With PBEsol, we obtain for PdNiIn2Bi in P3m1 a volume of 20.2 Å³/atom. With r2SCAN+rVV10, we obtain for Ge4SeSTe2 in Pm (superlattice, 1/1 stacking) a median energy of the optical transitions of 2.759 eV. Calculations on Pd5Pt5Ru2 in Pmma (superlattice, 2/2 stacking) with PBEsol yield a volume of 14.5 Å³/atom. Calculations on LaYTa2O8 in Cm (1 + 1 superlattice) with r2SCAN (remark: doubtful) yield a hole mass (harmonic mean over directions) of 3.246 m_e. With PET-OMat-S (machine-learned potential), we obtain for Sc3B in R-3m a formation energy of 0.03 eV/atom. Calculations on NbIrSi in F-43m with r2SCAN yield a shear modulus (Hill average) of 92.58 GPa, a Young's modulus (Hill average) of 243.4 GPa, an elastic constant C11 of 313.3 GPa, an elastic constant C12 of 171.9 GPa, an elastic constant C44 of 110.9 GPa and a Poisson's ratio (Hill average) of 0.315. Calculations on SiSe2 in Ibam with rev-vdW-DF2 (remark: doubtful: it relaxed to a cell whose proportions differ from the given one's by over 8%) yield a volume of 27.7 Å³/atom. Measurements on it find a volume of 28.25 Å³/atom (diffraction). With HSE06+D3(BJ), we obtain for Zr2Sn2S5Se2Te in P3m1 (superlattice, 2/2 stacking) (remark: doubtful: it includes the strain energy of another functional's geometry) a formation energy of -1.04 eV/atom.